First-principles data

[HSE06@PBE] 2H-tungsten disulfide, 2D slab, 5-layer: computed band gap = 1.61 eV [experiment: WS2 (pentalayer, P63/mmc): optical gap = 1.42 eV (few layers, 5 layers, photoluminescence)]
[PBE] SnGeSi6 (space group P-42m), P substituting for Ge, 1 in 4: a-axis length = 5.610 Å, lattice parameter c = 5.673 Å, mean dopant–neighbour distance over the 4 closest atoms = 2.376 Å, lattice volume change on a per-atom basis = -1.121 %
[LDA] cubic Ti₃AlC (space group Pm-3m, no. 221), neutral C vacancy defect, 40-atom cell, chemical potentials of the pure elements (remark: doubtful: it includes the strain energy of another functional's geometry): defect formation enthalpy ΔH_f = 2.69 eV
[PBEsol] triclinic InGa₂Al₃P₆ (space group P1, no. 1): V/N = 21.1 A^3/atom
[MACE-MPA-0 (machine-learned potential)] trigonal RuIrCo (space group P3m1, no. 156), (11-20)-oriented surface, 5.3 Å slab: surface energy σ = 2.57 J/m2
[r²SCAN] tetragonal Si₃C (space group P-4m2, no. 115), neutral Si vacancy defect (next to 2 C), 32 atoms/cell: largest atomic shift in the host crystal = 0.498 Å
[PBEsol] fluorite protactinium dioxide: computed band gap = 0.00 eV
[r²SCAN] tetragonal ThGeSe (space group I4/mmm, no. 139), Bi at the Ge position, 1 in every 10 substituted: density of electronic states g(E) within roughly 0.4 eV on either side of the Fermi level = 0.222 states/eV per atom
[SevenNet-l3i5 (machine-learned potential)] CrNi3 (space group P-6m2), (11-20) surface, 6.2 Å film: surface energy σ = 2.66 J/m2
[PBEsol] orthorhombic Cs₂PbCdBr₃Cl₃ (space group Pmmm, no. 47) (remark: doubtful: the cell and its end members may not have kept one structure): enthalpy of mixing ΔH_mix from the P4/mmm end members Cs₂PbCdBr₆ and Cs₂PbCdCl₆ = -2.889 meV/atom
[PBEsol] rhombohedral ordered Cd₀.₅Mg₀.₅O (space group R-3m, no. 166), (10-10)-oriented surface, 3.6 Å slab: ionization potential (IP) = 4.99 eV
[r²SCAN+SOC] hexagonal ThPt₃ (space group P6₃/mmc, no. 194): V/N = 18.8 A^3/atom
[MACE-MPA-0 (machine-learned potential)] cubic Mg₄HfN₄ (space group P-43m, no. 215), C at the N position, 1 in every 16 substituted: substitution energy = 3.16 eV
[PBEsol] hexagonal TiW₂CN₂ (space group P-6m2, no. 187), (11-20)-oriented surface, 5.7 Å slab: density of electronic states g(E) within roughly 0.2 eV on either side of the Fermi level = 0.687 states/eV per atom
[SCAN] orthorhombic ordered Sn₀.₅Si₀.₂₅Ge₀.₂₅O₂ (space group Immm, no. 71): electron effective mass = 0.25 m_0
[PET-OMat-S (machine-learned potential)] tetragonal KO₄Br (space group I4₁/a, no. 88), Na at the K position, 1 in every 4 substituted: substitution energy = 0.68 eV
[HSE06@PBE] CuPt-ordered In₀.₅Al₀.₅P, (11-20)-oriented surface, 4.1 Å slab: computed E_g^dir = 2.896 eV [experiment: In0.5Al0.5P (alloy, F-43m): smallest direct gap = 2.69 eV (film, 5 K)]
[PET-OMat-S (machine-learned potential)] Zr4GaAlC2 (space group P-6m2), neutral Zr vacancy (site 2 of 2), 32-atom cell, from the pure elements: defect formation enthalpy ΔH_f = 4.85 eV
[r²SCAN] fluorite-type lutetium dihydride, neutral C in an interstitial position, H-rich limit, 24-atom supercell: defect formation enthalpy ΔH_f = 1.39 eV
[PBEsol] tetragonal LaNi₂SiGe (space group I4mm, no. 107), (110)-oriented surface, 6.2 Å slab: workfunction = 3.80 eV
[HSEsol] BiSbTe3, Mn substituting for Bi in a sheet, 1 in 4 (remark: doubtful): conduction band minimum below the vacuum level = 5.00 eV
[r²SCAN] monoclinic ordered NiGe₀.₅Si₀.₅ (space group P2₁/m, no. 11): density of electronic states g(E) within roughly 0.2 eV on either side of the Fermi level = 0.273 states/eV per atom
[LDA] tetragonal ordered Sc₀.₇₅In₀.₂₅N (space group P4/mmm, no. 123), C at the N position (next to 1 In and 5 Sc), 1 in every 16 substituted (remark: doubtful: it includes the strain energy of another functional's geometry): substitution energy = 4.82 eV
[PBE] MgZn3O4 (space group Pmm2), N substituting for O (next to 2 Mg and 2 Zn), 6.25% N: computed energy gap between occupied and unoccupied states = 0.214 eV